Computed values

| Formula | Symmetry | Case | Functional | Remark | Result | measured |
|---|---|---|---|---|---|---|
| WV2O6 | P42/mnm | - | PBEsol | - | density of states within about 0.4 eV of the Fermi level 0.564 states/eV per atom; spin polarisation near the Fermi level 46.16 %; largest spin moment on one atom 1.286 μB | ordered moment 0.9 μB (for V, neutron powder diffraction) |
| (100) tetragonal Fr₂MoOCl₅ surface | #107 | 7.3 Å thin film | BEEF-vdW | - | largest spin moment on one atom 0.830 μB | - |
| monoclinic InGa₃Al₄Sb₈ | #5 | - | r2SCAN | - | mean electron mass 0.14 electron masses | - |
| (010) monoclinic In₂B₂As₃Sb surface | #8 | 5.6 Å thin film | HSE06 | doubtful | calculated band gap 0.2 eV | - |
| triclinic W₂Sn₂Te₅S₃ | #1 | - | rVV10 | - | mean distance from S to its nearest neighbour 2.385 Å | - |
| tetragonal Ba₂SnBi₂ | #127 | - | r2SCAN | - | lattice constant a 8.567 Å; lattice constant c 5.221 Å; density 7.031 g/cm³; mean distance to the nearest neighbour 3.313 Å; shortest distance between two atoms 3.072 Å | - |
| (110) tetragonal Ca₄YIn₅ surface | #123 | 5.4 Å thin film | r2SCAN | - | work function 3.2 eV | - |
| Rb2Hg2SnI4 | I4/mmm | (101) surface, 18.8 Å film | HSE06 | - | electron affinity 4.0 eV | - |
| monoclinic AuAsTe | #12 | - | TM | - | calculated band gap 0.0 eV | - |
| orthorhombic RhNi₃Si₂ | #26 | - | PBEsol | - | volume 11 Å³ per atom | - |
| Y3Au2Ag3 | P-62m | - | r2SCAN+SOC | - | density of states within about 0.2 eV of the Fermi level 0.519 states/eV per atom | - |
| hexagonal NdCuSi | #194 | - | LDA (VWN) | - | density of states within about 0.2 eV of the Fermi level 4.218 states/eV per atom; spin polarisation near the Fermi level 92.32 %; largest spin moment on one atom 3.159 μB | - |
| tetragonal Ti₃Pd₅ | #123 | rhenium substituting for titanium (ReTi) (next to 9 Pd and 5 Ti), 1-in-12 replacement | PBEsol | - | density of states within about 0.4 eV of the Fermi level 0.771 states/eV per atom; spin polarisation near the Fermi level -0.51 %; net spin moment of the cell 1.225 μB; largest spin moment on one atom 0.514 μB | - |
| monoclinic Tl₄Cr₂F₂I₃Cl₃ | #5 | - | SevenNet-l3i5 (machine-learned potential) | - | volume 30 Å³ per atom | - |
| Ba2CaWO6 | C2/m | (010) surface, 8.8 Å film | SG4 | - | ionization potential 5.1 eV | - |
| monoclinic TiV₅ | #12 | zirconium substituting for titanium (Zr_{Ti}), 1-in-4 replacement | HSE06 | - | density of states within about 0.4 eV of the Fermi level 0.912 states/eV per atom | - |
| monoclinic Ba₃Zn₂P₄ | #12 | indium substituting for zinc (InZn), 1-in-8 replacement | HSE06 | doubtful: it includes the strain energy of another functional's geometry | substitution energy 0.6 eV | - |
| tetragonal Mn₂CoNi | #119 | iron substituting for manganese (FeMn) (site 1 of 2), 1-in-16 replacement | r2SCAN | doubtful: it relaxed to a cell whose proportions differ from the given one's by over 8% | density of states within about 0.4 eV of the Fermi level 0.692 states/eV per atom; spin polarisation near the Fermi level -40.99 %; net spin moment of the cell 76.86 μB; largest spin moment on one atom 3.676 μB | - |
| triclinic BaCoP₂O₇ | #2 | germanium substituting for phosphorus (GeP) (site 1 of 2), 1-in-12 replacement | PBEsol | - | substitution energy 3.0 eV | - |
| (110) tetragonal SrZrPd₂ surface | #123 | 4.8 Å thin film | MACE-MPA-0 (machine-learned potential) | - | surface energy 0.7 J/m² | - |
| tetragonal CoSn₂ (cobalt distannide) | #140 | (100) surface plane, 6.3 Å thin film | PBEsol | - | surface energy 0.9 J/m² | - |
| orthorhombic Ca₂Ir₂Al | #71 | - | r2SCAN | - | lattice constant a 3.957 Å; lattice constant b 5.717 Å; lattice constant c 9.056 Å; density 7.969 g/cm³; mean distance to the nearest neighbour 2.711 Å; mean distance from Al to its 4 nearest neighbours 2.515 Å | - |
| BaWFeP2 | I-4m2 | - | PBEsol | - | density of states within about 0.2 eV of the Fermi level 0.644 states/eV per atom; spin polarisation near the Fermi level -10.51 %; largest spin moment on one atom 1.854 μB | - |
| monoclinic ZrGe₂O₆ | #15 | vanadium substituting for zirconium, 1-in-4 replacement | r2SCAN+D3(BJ) | - | calculated widest gap near the Fermi level 1.956 eV; calculated gap between filled and empty levels 0.846 eV | - |
| monoclinic Hf₆CN₅ | #12 | - | MACE-MPA-0 (machine-learned potential) | without LO-TO splitting | top optical phonon 539 cm⁻¹ | - |
| hexagonal Hf₄C₃Ge | #194 | neutral missing hafnium atom (VHf) (6-fold site), 48-atom cell, chemical potentials of the pure elements | PBEsol | doubtful | defect formation energy 8.7 eV | - |
| tetragonal Ca₂Pt₃AlGe₄ | #115 | neutral antisite platinum on the germanium sublattice (PtGe) (site 3 of 3), 30-atom cell, chemical potentials of the pure elements | PBEsol | - | defect formation energy 0.4 eV | - |
| (112̄0) hexagonal NbCu₂ surface | #191 | 4.2 Å thin film | r2SCAN+SOC | - | work function 4.6 eV | - |
| tetragonal UFe₅Si₃ | #123 | - | r2SCAN | doubtful | density of states within about 0.4 eV of the Fermi level 0.629 states/eV per atom; spin polarisation near the Fermi level -27.11 %; largest spin moment on one atom 2.652 μB | - |
| orthorhombic Cd₂HgSe₃ | #44 | arsenic substituting for mercury (AsHg), 1-in-5 replacement | SCAN | - | calculated widest gap near the Fermi level 0.783 eV; calculated gap between filled and empty levels 0.000 eV | - |
| (010) orthorhombic Mg₅Rh₆Sn surface | #65 | 19.7 Å thin film | r2SCAN+D3(BJ) | - | calculated band gap 0.0 eV | - |
| MgPtGa3 | I4mm | Li substituting for Mg, 20% Li | r2SCAN+SOC | - | density of states within about 0.4 eV of the Fermi level 0.350 states/eV per atom | - |